Calculated properties

trigonal TiPtS3Se (P3m1), -1.6% biaxial strain in the (0001) plane by r2SCAN+D3(BJ) => volume per atom 20 Å3/atom
A15 V3Ge, -1.5% uniaxial strain along [001] by TM => computed E_g 0.0 eV [expt.: unstrained V3Ge (Pm-3n): band gap 0 eV (a metal, no gap)]
tetragonal ZrO2, -2% uniaxial strain along [001] by rigid-ion Morse (force field) (remark: doubtful) => E(ε) − E(0) 9.015 meV per atom, uniaxial stress (+ tensile, − compressive) -13.23 GPa
rhombohedral CdSiS3 (R-3) by PBEsol+D3(BJ) => volume per atom 18 Å3/atom
orthorhombic Hf4Ti4BiAsSb2 (Amm2) by HSE => computed E_g 0.0 eV
cubic TiNbVW (F-43m), at 6 GPa by r2SCAN+D3(BJ) => volume per atom 15 Å3/atom
monoclinic CaMnSe2O8 (C2/m) by r²SCAN => magnetic moment per atom 0.4 μ_B/atom
Cd2Hg2SeTe3 (P3m1) by Stillinger-Weber (force field) => Hill shear modulus 18.23 GPa, E_VRH 48.11 GPa, C11 70.55 GPa, C12 33.73 GPa, C13 29.76 GPa, C33 73.20 GPa
monoclinic MgCdZnTe2Se (C2) by r²SCAN => wavenumber of the lowest-lying optical phonon at the Brillouin zone centre (negative if imaginary) 40.31 cm^-1, relative permittivity ε_r (electronic contribution, averaged over directions) 6.357, long-wavelength index of refraction (isotropic average) 2.521
triclinic SeTe2 (P1), +1% biaxial strain in the (001) plane, other dimensions held by HSE06+D3 => computed E_g 1.1 eV
cubic CuBC4N4 (P-43m) by BLYP => static ε_r 3
triclinic CrBr2Cl (P1) by GAM => magnetic moment per atom 0.8 μ_B/atom
orthorhombic HfPd (Pmma) by vdW-DF-cx => volume per atom 18 Å3/atom
monoclinic KAgMgS2 (P2/c) by GGA-PBEsol (remark: without LO-TO splitting) => highest-frequency Γ mode without LO–TO splitting 372 cm^-1
trigonal MgYAlPb2 (P3m1) by GGA-PBEsol => wavenumber of the lowest-lying optical phonon at the Brillouin zone centre (negative if imaginary) 57.89 cm^-1
Pt4Pd6LiCu (I4/mmm) by r2SCAN+SOC => near-Fermi-level density of states (DOS, window half-width ≈ 0.4 eV) 1.135 states/eV per atom, mixing energy relative to Pt2Pd3Cu and Pt2Pd3Li in the P4/mmm structure -10.07 meV per atom
rhombohedral Au2SrSnCl6 (R-3) by GGA-PBEsol => directional harmonic mean hole mass ⟨1/m_h*⟩⁻¹ 2.188 m_e, maximum zone-centre vibrational frequency of the computational cell 250.5 cm^-1
hexagonal BaAl2O4 (P6322) by B1WC => computed E_g 5.5 eV [expt.: BaAl2O4 (P63): optical gap 6.5 eV (roughly, at 10 K, by ultraviolet excitation spectroscopy, on a powder)]
GeO (Imm2), at 1 GPa by HSE => computed direct gap E_g,dir 3.079 eV
trigonal ZrV2S4Se2 (P-3m1), -1.5% biaxial strain in the (0001) plane by rVV10 => wavenumber of the lowest-lying optical phonon at the Brillouin zone centre (negative if imaginary) 27.10 cm^-1
orthorhombic CsRb3Co2O4 (Amm2) by r2SCAN+rVV10 (remark: doubtful: it includes the strain energy of another functional's geometry) => formation energy per atom -1.3 eV atom⁻¹
monoclinic CaLa2TiO6 (C2/m) by HSE => computed direct gap E_g,dir 4.965 eV
triclinic MgIn2SeSTe2 (P1) by r²SCAN => effective mass of electrons 0.20 m_e
rhombohedral CsMgZnBO3Br2 (R3) by r²SCAN (remark: without LO-TO splitting) => highest-frequency Γ mode without LO–TO splitting 1256 cm^-1